DFT results

Compound, Symmetry, Functional, Result, expt.
TcTa2Se6, Cm, r2SCAN+rVV10, volume 21 Å³/atom, -
Be2Li5N3, P-1, r2SCAN meta-GGA, density 1.74 g/cm³; energy above competing phases 62 meV/atom; cohesive energy 3.71 eV/atom, -
Y(OH)F2·H2O, Pnma, r2SCAN meta-GGA, electronic permittivity by r2SCAN 2.63, -
BeLi4N2, Immm, r2SCAN meta-GGA, volume 11 Å³/atom, -
NiFeLi4Si6, P-3m1, r2SCAN meta-GGA, largest atomic moment 1.31 μB; magnetisation 0.00 T; size of the spin polarisation at Fermi level 0.0 %; lead of parallel spins over the best other order -25 meV per magnetic atom, -
CaNa2Cl4, Imma, r2SCAN meta-GGA, volume 27 Å³/atom, -
thallium(I) sulfide, P-3m1, vdW-DF-cx, volume 30 Å³/atom, volume = 28.71 Å³/atom (diffraction)
RhCr3S6, P-1, DFT (PBE), density 4.64 g/cm³; energy above competing phases 56 meV/atom; cohesive energy 4.26 eV/atom, -